{"compound": "D022 titanium trialuminide", "space_group": "I4/mmm", "system": "+1.5% biaxial strain parallel to (001)", "method": "MACE-MPA-0 (machine-learned potential)", "volume [Å³ per atom]": 15.9}
{"compound": "BiK2SbS4", "space_group": "C2/m", "method": "PET-OMat-S (machine-learned potential)", "volume [Å³ per atom]": 27.2}
{"compound": "KCd4P3", "space_group": "R-3m", "method": "DFT (LDA)", "energy of formation [eV per atom]": -0.18}
{"compound": "ilmenite-type cadmium titanate", "method": "DFT-PBE", "volume [Å³ per atom]": 12.3, "experiment": "volume = 11.85 Å³/atom (diffraction)"}
{"compound": "BiSnCuNi", "space_group": "Pmm2", "method": "WC", "density of states within about 0.2 eV of the Fermi level [states/eV per atom]": 0.527}
{"compound": "monoclinic lanthanum borate", "system": "-2% uniaxial strain parallel to [001]", "method": "DFT-PBE", "remark": "without LO-TO splitting", "top optical phonon [cm⁻¹]": 1232}
{"compound": "scandium chloride", "space_group": "R-3", "system": "+3% biaxial strain parallel to (0001)", "method": "PBE+D3(BJ)", "volume [Å³ per atom]": 27.1, "experiment": "unstrained ScCl3 (R-3): volume = 26.11 Å³/atom (293 K, diffraction)"}
{"compound": "Ge5SiN8", "space_group": "F-43m", "system": "+2% biaxial strain parallel to (111)", "method": "DFT-PBEsol", "calculated smallest direct gap [eV]": 1.504}
{"compound": "Zn2Hg3CdTe6", "space_group": "P3m1", "method": "DFT (r2SCAN)", "energy of formation [eV per atom]": -0.35}
{"compound": "Mn2SbPb", "space_group": "P-6m2", "system": "+1% biaxial strain in the (0001) plane", "method": "MS2", "density of states within about 0.2 eV of the Fermi level [states/eV per atom]": 0.424, "mean Fermi velocity [10⁵ m/s]": 6.046, "spin polarisation near the Fermi level [%]": 2.50, "largest spin moment on one atom [μB]": 3.551}
{"compound": "CuIrLa2Sb4", "space_group": "P-4m2", "method": "SCAN", "remark": "doubtful: it includes the strain energy of another functional's geometry", "energy of formation [eV per atom]": -0.78}
{"compound": "Hf3ZrO8", "space_group": "Cmmm", "system": "shear strain of +3.6% between the [001] and [100] directions", "method": "MACE-MPA-0 (machine-learned potential)", "energy relative to the unstrained cell [meV/atom]": 5.485, "shear stress [GPa]": 3.785}
{"compound": "orthorhombic GeS", "space_group": "Pnma", "method": "HSE03", "calculated band gap [eV]": 1.80, "experiment": "band gap = 1.6 eV"}
{"compound": "Ga5PAs4", "space_group": "I-4", "method": "PET-OMat-S (machine-learned potential)", "remark": "without LO-TO splitting", "top optical phonon [cm⁻¹]": 332}
{"compound": "GaOs2P", "space_group": "P21", "method": "DFT-PBEsol", "volume [Å³ per atom]": 14.0}
{"compound": "β-Sn3N4", "space_group": "P63/m", "method": "PET-MAD-S 1.6 (machine-learned potential)", "volume [Å³ per atom]": 16.8}
{"compound": "CoCd3Se2S2", "space_group": "Amm2", "system": "magnetic moments reversed on every other (001) plane", "method": "DFT-PBE", "largest spin moment on one atom [μB]": 2.275, "energy relative to the ferromagnetic start [meV per Co atom]": -32.31}
{"compound": "AlGa5P6", "space_group": "P3m1", "system": "+1% biaxial strain parallel to (0001)", "method": "GFN1-xTB (tight binding)", "volume [Å³ per atom]": 22.7}
{"compound": "BaAl2HfO6", "space_group": "R32", "method": "HSE06@PBE", "calculated band gap [eV]": 4.94}
{"compound": "HfWS3Se", "space_group": "P3m1", "method": "rev-vdW-DF2", "volume [Å³ per atom]": 20.7}
{"compound": "cubic perovskite barium titanate", "system": "-2.4% uniaxial strain parallel to [110]", "method": "DFT-PBE", "calculated smallest direct gap [eV]": 1.757, "experiment": "unstrained BaTiO3 (Pm-3m): band gap = 3.41 eV (thermal gap from high-temperature equilibrium conductivity (above 600 C), conductivity minimum vs PO2)"}
{"compound": "potassium cadmium fluoride", "space_group": "Pm-3m", "system": "constrained to the KMnF3 lattice", "method": "DFT-PBEsol", "mean distance to the nearest neighbour [Å]": 2.254, "mean distance from the Cd site to its 6 nearest neighbours [Å]": 2.082}
{"compound": "RuSc2N2O2", "space_group": "P-6m2", "method": "DFT-PBEsol", "energy of formation [eV per atom]": -1.66}
{"compound": "wurtzite aluminum antimonide", "system": "-4.5% biaxial strain parallel to (0001)", "method": "DFT-PBEsol", "strain normal to the (0001) plane [%]": 2.469}
{"compound": "Al7CuRu8", "space_group": "I4/mmm", "system": "+1% biaxial strain parallel to (001)", "method": "DFT-PBEsol", "volume [Å³ per atom]": 13.2}
{"compound": "CuPt-ordered InGaAs2", "space_group": "R3m", "method": "DFT (LDA)", "volume [Å³ per atom]": 24.9}
{"compound": "BiInBa", "space_group": "I41md", "method": "DFT-PBEsol", "density of states within about 0.2 eV of the Fermi level [states/eV per atom]": 0.516}
{"compound": "TiCd2GeO6", "space_group": "R3", "system": "+2% biaxial strain parallel to (0001)", "method": "DFT-PBE", "volume [Å³ per atom]": 12.3}
{"compound": "PtTiSe4", "space_group": "C2/m", "method": "rev-vdW-DF2", "volume [Å³ per atom]": 21.8}
{"compound": "LuScO3", "space_group": "R-3c", "method": "MACE-MPA-0 (machine-learned potential)", "volume [Å³ per atom]": 13.5}
{"compound": "PbFCl-type CaFCl", "system": "+2.4% biaxial strain parallel to (100)", "method": "PBE0@PBE", "calculated smallest direct gap [eV]": 8.087}
{"compound": "NaP2BiSe6", "space_group": "P21", "system": "+0.5% biaxial strain in the (001) plane", "method": "DFT-PBE", "lattice constant a [Å]": 7.083, "lattice constant b [Å]": 7.641, "lattice constant c [Å]": 9.986, "density [g/cm³]": 4.722, "mean distance to the nearest neighbour [Å]": 2.361, "shortest distance from Bi to its first shell of neighbours [Å]": 2.877}